Calculated properties

formula & space group & system & measured & theory & result \\
\hline
clinopyroxene MgGeO3 & C2/c, #15 & - & MgGeO3 (Pbca): optical gap = 5.68 eV (polycrystal, 295 K, diffuse reflectance) & DFT (r2SCAN) & theoretical band-gap energy 3.15 eV \\
SnC2Si9 & Cm & - & - & rev-vdW-DF2 & theoretical band-gap energy 0.00 eV \\
LaSbO4 & Pbcn & (001) surface, 7.7 Å film & - & DFT (PBEsol) & IP 6.33 eV \\
tetragonal Y2BiO2 & I4/mmm, #139 & neutral yttrium vacancy, -0.75% biaxial strain in the (001) plane of the ordered structure, 25-atom supercell & - & r2SCAN+SOC & DOS within ~0.4 eV of EF 0.220 states/eV per atom \\